| Compound | Space group | System | Method | Atomic volume [Å³ per atom] | measured |
|---|---|---|---|---|---|
| beta-SnTe | - | (111)-plane biaxial strain: +1% | N12 | 31.8 | unstrained SnTe (Fm-3m): volume = 31.45 Å³/atom (diffraction) |
| Al3NPSb | P3m1 | - | DFT (r2SCAN) | 19.4 | - |
| CsAlC2S3O3 | P1 | - | SevenNet-0 (machine-learned potential) | 19.9 | - |
| GaAlN2 | R3m | - | PET-MAD-S 1.6+D3(BJ) (machine-learned potential) | 10.8 | - |
| Ge2SiC | P-4m2 | under uniaxial strain of +2.25% in the [110] direction | DFT (PBEsol) | 16.4 | - |
| ordered Sn0.25Si0.75 | Imm2 | under uniaxial strain of +1.6% in the [001] direction | DFT (PBEsol) | 23.4 | - |
| YPdLi4 | F-43m | - | DFT (PBEsol) | 16.7 | - |
| AuCu3O2 | P2 | - | LDA+U | 13.2 | - |
| MgZn6O7 | R3m | - | PET-OMat-S (machine-learned potential) | 12.4 | - |
| PdAu4Sn | C2/m | +2.25% biaxial strain in the (010) plane | DFT (r2SCAN) | 18.0 | - |
| NbRuIrCo | Pmmm | - | PET-OMat-S (machine-learned potential) | 14.1 | - |
| YAgTe2 | P212121 | - | DFT (LDA) | 27.6 | - |
| KAuSi2 | P4/mmm | - | hybrid DFT (HSE06) | 42.8 | - |
| Fr2AsCl5 | I4mm | - | r²SCAN+SOC | 36.8 | - |
| Sc2TiN2 | Immm | - | DFT (r2SCAN) | 13.0 | - |
| GaAuBi2 | R3m | - | hybrid DFT (HSE06) | 32.2 | - |